Formula & Space group & System & Functional & Remark & Result & observed \\
\hline
Hf3SSe5 & P3m1 & - & r2SCAN+D3(BJ) & - & computed band gap E_g 0.79 eV & - \\
Zr2FeRh & #123 & - & MACE-MPA-0 (machine-learned potential) & - & cell volume per atom 16.9 Å^3/atom & - \\
Zn6S3Se2Te & #156 & (0001) in-plane biaxial strain of -0.75% & DFT-HSE06 & - & unit-cell edge length a 3.954 Å; lattice parameter c 19.69 Å; ρ 4.820 g cm⁻³; mean nearest-neighbor separation 2.400 Å; min. Zn–1NN distance 2.351 Å; longest Zn bond length in the first coordination shell 2.654 Å & - \\
CaPdF6 & #225 & (111) in-plane biaxial strain of +3% & DFT-PBEsol & - & E_strain 4.072 meV/atom; mean in-plane stress σ_∥ (positive = tensile) 1.254 GPa & - \\
Al2PAs & #31 & - & PET-OMAD-S (machine-learned potential) & - & Voigt–Reuss–Hill shear modulus 38.83 GPa; Young's modulus (Voigt–Reuss–Hill average) 99.41 GPa; Poisson's ratio (Voigt–Reuss–Hill average) 0.280; empirical-model Hv 5.864 GPa; longitudinal acoustic velocity (polycrystalline average) 6.435 km s⁻¹; polycrystalline transverse sound velocity 3.557 km s⁻¹ & - \\
Sc4InN5 & #71 & - & DFT-r2SCAN & without LO-TO splitting & maximum zone-center phonon frequency (no LO-TO splitting) 636 cm-1 & - \\
ScInAl2N4 & #10 & (001) in-plane biaxial strain of +2%, no out-of-plane cell relaxation & OFR2 & - & E_strain 13.29 meV/atom; mean in-plane stress σ_∥ (positive = tensile) 10.39 GPa & - \\
Cu3AlS4 & #121 & uniaxially strained by +1.5% along [001] & DFT (LDA) & - & near-Fermi-level density of states (DOS, window half-width ≈ 0.2 eV) 0.679 states/eV per atom & - \\
B20 RhGe & P213 & - & DFT-r2SCAN & - & cell volume per atom 14.8 Å^3/atom & RhGe (Pnma): volume = 15.01 Å³/atom (diffraction) \\
Ti2Rh & #139 & (100) in-plane biaxial strain of +1% & r2SCAN+D3(BJ)-ATM & - & near-Fermi-level density of states (DOS, window half-width ≈ 0.2 eV) 0.439 states/eV per atom; Fermi velocity averaged over the Fermi surface 4.300 10⁵ m/s; E_strain 3.088 meV/atom; mean in-plane stress σ_∥ (positive = tensile) 3.219 GPa & - \\
Fe6IrRh2Au3 & #12 & - & DFT-PBEsol & - & cell volume per atom 13.5 Å^3/atom & - \\
LaNaOSe & #129 & - & MS1 & - & cell volume per atom 21.4 Å^3/atom & - \\